Calculated properties

Experiment gives TiS3 (P21/m) a band gap of 1.3 eV. Calculations on monoclinic TiS3 (titanium trisulfide) (space group P2_1/m, No. 11) (r2SCAN+rVV10 optimized structure) with HSE06 with spin-orbit coupling yield a calculated Eg (direct) of 1.10 eV.
In experiments on LaBr3 (P63/m), the optical gap is 5.4 eV (10 K, synchrotron luminescence excitation spectra). With r2SCAN0, we obtain for hexagonal lanthanum bromide (r2SCAN+rVV10 optimized structure) a calculated band gap Eg of 5.7 eV.
Experiment gives ZnSe (F-43m) a bulk modulus of 64.9 GPa (polycrystal, ultrasonic pulse-echo overlap). Calculations on cubic zinc selenide with BEEF-vdW yield a bulk modulus B0 of 53 GPa.
Measurements on CsPbI3 (Pnma) find a = 10.434, b = 4.79, c = 17.761 Å (293 K, diffraction, on the paper's own axes). Calculations on δ-cesium lead iodide with r2SCAN+rVV10 yield a lattice constant a of 10.448 Å, a cell length b of 4.789 Å and a c-axis lattice parameter of 17.746 Å.
In experiments on Pb5Ge3O11 (P3), the band gap is 3.2 eV (single crystal, approximate). With vdW-DF2, we obtain for Pb5Ge3O11 (space group P3) a calculated Eg (direct) of 2.40 eV.
Calculations on trigonal RbFeMo2O8 (rubidium iron molybdate) (space group P-3m1, No. 164) with r²SCAN yield an E_coh of 5.37 eV/atom.
When LaNi5 (P6/mmm) is measured, a = 5.016, c = 3.982 Å (powder, Debye-Scherrer X-ray diffraction). With r2SCAN+D4, we obtain for CaCu5-type LaNi5 (space group P6/mmm) a lattice constant a of 4.943 Å and a c-axis lattice parameter of 3.928 Å.
Calculations on tetragonal Br2 Cu1 O2 Sr2 (space group I4/mmm, No. 139) with HSEsol yield an ion-clamped dielectric constant of 3.96.